Computed values

MgZn4S5 in R3m, -1.2% uniaxial strain along [11-20] | PBE0 | computed E$_{g}$ (direct) 4.126 eV
KScAg$_{4}$O$_{4}$ (potassium scandium silver oxide) in I$\bar{4}$m2, no. 119, pressure: 5 GPa | DFT (r2SCAN) | computed E$_{g}$ (direct) 1.447 eV
In2GaAl3As6 in Cm, +2% biaxial strain in the (010) plane | HSE06@PBE | computed E$_{g}$ (direct) 0.795 eV
Rb4ZnPAs in R3m, on the lattice of K4ZnPAs | HSE06@PBE | computed E$_{g}$ (direct) 1.782 eV
ZnGeN2 in P21/c, +2% uniaxial strain along [100], other dimensions held | HSE06@PBE | computed E$_{g}$ (direct) 2.656 eV; vs measured: unstrained ZnGeN2 (Pna21): band gap 3.3 eV (approximate value)
In$_{5}$GaN$_{6}$ (indium gallium nitride) in P3m1, no. 156 | B3LYP | computed E$_{g}$ (direct) 1.135 eV
GeSi3 in R3m, +4.5% biaxial strain in the (0001) plane | HSE06@PBE (remark: doubtful: a single step from semilocal orbitals may not be sound here) | computed E$_{g}$ (direct) 0.334 eV
GaAlO$_{3}$ (gallium aluminum oxide) in Cm, no. 8, pressure: 3 GPa | PBEsol+D3(BJ) | computed E$_{g}$ (direct) 3.385 eV; vs measured: GaAlO3 (alloy, R-3c): band gap 6.45 eV (film, XPS energy-loss onset)